Crystal  Space group  System  experimental value  Functional  Remark  Result
a (110) superlattice of rock-salt MgO and BeO  -  7 and 1 cation planes in turn, stress-free, space group Pm  -  DFT-LDA  not checked against measurements  calculated bandgap energy 4.97 eV
planar-constrained hexagonal h-Al₀.₆₇Sc₀.₃₃N with 16.7% of the cations replaced by B  -  in-plane lattice fixed to that of wurtzite (0001) at -3% biaxial strain, one Al₂₄Sc₁₆B₈N₄₈ special quasirandom structure  -  DFT (PBEsol)  the same calculation in HSE06 missed its lab check  calculated bandgap energy (counting any defect levels) 2.30 eV
planar-constrained hexagonal h-Al₀.₆₇Sc₀.₃₃N with 4.17% of the cations replaced by La  -  fully relaxed Al₃₀Sc₁₆La₂N₄₈ supercell, one special quasi-random structure  -  HSE06 on r2SCAN+rVV10 geometries  this method missed its lab check  calculated bandgap energy (counting any defect levels) 2.45 eV
antipolar orthorhombic (Pbca) Hf0.5Zr0.5O2 with La on 6.25% of the cation sites, Sc on 6.25% of the cation sites and compensating vacancies on 3.12% of the O sites  -  stress-free, one quasi-random Hf14Zr14La2Sc2O62 cell  -  HSE06 on r2SCAN+rVV10 geometries  not checked against measurements  calculated bandgap energy (counting any defect levels) 5.16 eV
wurtzite AlN with Mg on 16.7% of the cation sites and Hf on 16.7% of the cation sites  -  stress-free, one quasi-random Al32Mg8Hf8N48 cell  -  DFT-LDA  the same calculation in HSE06 missed its lab check  calculated bandgap energy (counting any defect levels) 2.22 eV
wz-GaN with a cation-site B concentration of 16.7%  -  (0001) film, εxx = εyy = -3%, single SQS cell (Ga₄₀B₈N₄₈), lowest unconstrained switching pathway found, 48 f.u. switched  -  HSE06 on r2SCAN+rVV10 geometries  -  calculated bandgap energy (at the transition state) 3.72 eV
graphitic-like hexagonal AlN (planarity enforced) with all-Sc cation columns along c making up 50% of the cation sites  -  fully relaxed Al₂₄Sc₂₄N₄₈ supercell  -  HSE06 on r2SCAN+rVV10 geometries  this method missed its lab check  calculated bandgap energy (counting any defect levels) 2.07 eV
wurtzite AlN with Zn on 4.17% of the cation sites and Ge on 4.17% of the cation sites  -  stress-free, one quasi-random Al44Zn2Ge2N48 cell  -  hybrid DFT (HSE06)  this method missed its lab check  calculated bandgap energy (counting any defect levels) 4.96 eV
BaCeO₃ (hexagonal, 4H polytype)  -  unstressed P31c structure  -  HSE06 on r2SCAN+rVV10 geometries  not checked against measurements; the 4H hexagonal cell's phonons weren't tested  calculated bandgap energy 4.03 eV
ferroelectric Pca21-phase ZrO₂ with uncompensated V_O (3.12% of O sites)  -  fully relaxed Zr₃₂O₆₂ supercell  -  DFT (PBEsol)  not checked against measurements  calculated bandgap energy (counting any defect levels) 1.28 eV
perovskite-type SrHfO₃ in which barium replaces 6 of the strontium atoms in 8 formula units  -  SQS, no configurational averaging, zero stress, space group: P2/m  -  DD-PBE0 on r2SCAN+rVV10 geometries  not checked against measurements; its symmetry isn't settled  calculated bandgap energy 5.74 eV
NdScO3  Pnma  -  NdScO3 (Pnma): optical gap = 5.52 eV (extrapolated as a direct edge, at an unstated temperature, by spectroscopic ellipsometry, on a film)  DFT-LDA  this method missed its lab check; 4f levels left out  calculated bandgap energy 4.34 eV
Mg-substituted m-phase ZrO₂ (P21/c) with a Mg cation fraction of 3.12% and a compensating O-vacancy fraction of 1.56%  -  epitaxial constraint: polar phase (001), biaxial strain +2%, orientation of lowest energy for this phase, 1 SQS, Zr₃₁MgO₆₃  -  HSE06 on r2SCAN+rVV10 geometries  not checked against measurements  calculated bandgap energy (counting any defect levels) 5.10 eV
(100) 180° DW in polar Pca21-phase HfO₂  -  with the tetragonal pattern reversed and the polar layers in register, at -3% biaxial strain across the polar axis  -  HSE06 on r2SCAN+rVV10 geometries  not checked against measurements  calculated bandgap energy (of a single domain, on the supercell's k-mesh) 6.04 eV; calculated bandgap energy (with the walls, on the supercell's k-mesh) 5.87 eV; valence band edge relative to the single-domain value 0.07 eV; Ec − Ec(single domain) -0.10 eV
wurtzite AlN with Mg on 12.5% of the cation sites and Si on 12.5% of the cation sites  -  stress-free, one quasi-random Al36Mg6Si6N48 cell  -  hybrid DFT (HSE06)  this method missed its lab check  calculated bandgap energy (counting any defect levels) 4.40 eV
cubic zinc-blende AlN with 16.7% of the cations substituted by Dy  -  fully relaxed Al₄₀Dy₈N₄₈ supercell, one special quasi-random structure  -  r2SCAN+rVV10  the same calculation in HSE06 missed its lab check; 4f levels left out  calculated bandgap energy (counting any defect levels) 3.35 eV
wurtzite Al0.83Sc0.17N with La on 2.08% of the cation sites  -  stress-free, one quasi-random Al39Sc8LaN48 cell  -  HSE06 on r2SCAN+rVV10 geometries  this method missed its lab check  calculated bandgap energy (counting any defect levels) 4.64 eV
N-substituted m-phase HfO₂ (P21/c) with an anion-site N fraction of 9.38% and a compensating O-vacancy fraction of 4.69%  -  fully relaxed Hf₃₂O₅₅N₆ supercell  -  r2SCAN+rVV10  not checked against measurements  calculated bandgap energy (counting any defect levels) 3.73 eV
wurtzite AlN with Y on 8.33% of the cation sites  -  stress-free, one quasi-random Al44Y4N48 cell  -  DFT (PBEsol)  the same calculation in HSE06 missed its lab check  calculated bandgap energy (counting any defect levels) 3.49 eV
Al-substituted m-phase Hf₀.₅Zr₀.₅O₂ (P21/c) with an Al cation fraction of 18.8% and a compensating O-vacancy fraction of 4.69%  -  fully relaxed Hf₁₃Zr₁₃Al₆O₆₁ supercell, one special quasi-random structure  -  HSE06 on r2SCAN+rVV10 geometries  not checked against measurements  calculated bandgap energy (counting any defect levels) 5.45 eV
rutile-type TiO₂ with 4 substitutional Ga on the Ti sublattice and 2 vacancies on the O sublattice per 8-formula-unit cell  -  most favorable arrangement found, P1 symmetry, no external stress  -  HSE06 on r2SCAN+rVV10 geometries  not checked against measurements; the rutile cell is probably only metastable  calculated bandgap energy 3.98 eV
MoS₂/MoS₂/WS₂ trilayer (bottom to top) with AbA BaB AcA stacking  -  stacking order: bottom → top, anions: uppercase, in-plane lattices: strained to match  -  rev-vdW-DF2 with spin-orbit coupling  not checked against measurements  calculated bandgap energy 1.03 eV
Ge-doped polar orthorhombic ZrO₂ (Pca2₁) with Ge on 6.25% of cation sites  -  epitaxial constraint: polar phase (111), biaxial strain +1%, orientation of lowest energy for this phase, 1 SQS, Zr₃₀Ge₂O₆₄  -  r2SCAN+rVV10  not checked against measurements  calculated bandgap energy (counting any defect levels) 4.33 eV
C-doped polar orthorhombic HfO₂ (Pca2₁) with C on 6.25% of cation sites  -  fully relaxed, one Hf₃₀C₂O₆₄ SQS, uniform switching through the tetragonal P4_2/nmc structure  -  HSE06 on r2SCAN+rVV10 geometries  the tetragonal structure is no minimum here, so the path may pass by others  calculated bandgap energy (at the transition state) 5.75 eV